At the DFT (PBEsol) level, the (0001) face of β-Ge3N4 (P63/m) (7.7 Å film) shows a CBM depth below vacuum of 5.1 eV.
In the lab, SrCdAs2O7 (P-1) shows a = 5.788, b = 7.138, c = 7.477 Å (single crystal, single-crystal X-ray diffraction, on the paper's own axes). At the DFT (PBEsol) level, SrCdAs2O7 (P-1) shows a theoretical density of 5.092 g/cm³, a nearest-neighbor distance averaged over all atoms of 1.828 angstrom, a lattice constant a of 5.818 angstrom, a unit-cell edge length b of 7.167 angstrom, a c of 7.451 angstrom and an average distance from Sr to its 9 nearest neighbors of 2.715 angstrom.
According to r2SCAN meta-GGA, the (11-20) face of ordered Ga0.4In0.6As (R3m) (6.3 Å film) has a nearest-neighbor distance averaged over all atoms of 2.517 angstrom, a z_max − z_min of the slab's atomic positions of 4.857 angstrom and a shortest interatomic distance of 2.419 angstrom.
According to DFT (PBEsol), ordered NaAuTe0.5Se0.5 (Amm2) (remark: doubtful: it includes the strain energy of another functional's geometry) has a formation energy of -0.5 eV atom⁻¹.
According to AM05, Zn substituting for Al in B2 AlNi (Pm-3m) (1 in 16) (remark: doubtful: it includes the strain energy of another functional's geometry) has an energy of substitution of 0.8 eV.
At the DFT (PBE) level, K4Ag2NbVS8 (F222) shows a direction-averaged hole mass mh (harmonic mean) of 1.565 m_0 and a ΔH_mix relative to K2AgVS4 (Fddd) and K2AgNbS4 (Fddd) of 0.795 meV atom⁻¹.
According to DFT-LDA, a bromine atom occupying a tellurium lattice site in ordered SnSSe0.5Te0.5 (P3m1) (under -2% of biaxial strain in the (0001) plane (on the ordered crystal's own axes), 1 in 4) has a DOS near EF (about ±0.4 eV) of 0.254 states/eV per atom.
At the DFT-LDA level, a sheet of GeBi2Te4 (R-3m) (1 layer) shows a CBM depth below vacuum of 4.3 eV.
At the PBEsol+D3 level, a neutral arsenic-site vacancy (next to 3 Al and 1 Ga) in GaAl2As3 (P3m1) (24-atom cell, from the pure elements) (remark: doubtful: it includes the strain energy of another functional's geometry) shows an E_f of 3.8 eV.
According to MACE-MPA-0+D3(BJ) (machine-learned potential), ordered Ga0.5Al0.5As0.5P0.5 (P3m1) has an average volume per atom of 22 Å³/atom.
According to PBE0@PBE, ordered Ge0.5Si0.5O2 (P21) has a calculated energy gap of 6.5 eV.
At the r2SCAN+rVV10 level, a neutral sulfur-site vacancy (site 2 of 4) in 6R-TaS2 (24-atom cell) shows a DOS near EF (about ±0.4 eV) of 0.395 states/eV per atom.
At the WC level, IrPtSi2 (Pmn21) shows a DOS near EF (about ±0.4 eV) of 0.149 states/eV per atom.
At the r2SCAN meta-GGA level, the (110) face of cubic AlP (5.8 Å film) shows a CBM depth below vacuum of 5.0 eV.
At the DFT-LDA level, the (100) face of YTiGe (P4/nmm) (10.0 Å film) (remark: doubtful: it includes the strain energy of another functional's geometry) shows a γ_surf of 1.8 J m-2.
In experiments on LaAlO3 (amorphous), the band gap is 5.6 eV. According to HSEsol, LaAlO3 (Imma) has a calculated largest eigenvalue gap in the neighborhood of the Fermi level of 5.077 eV and a calculated energy of the lowest unoccupied state relative to the highest occupied state of 5.077 eV.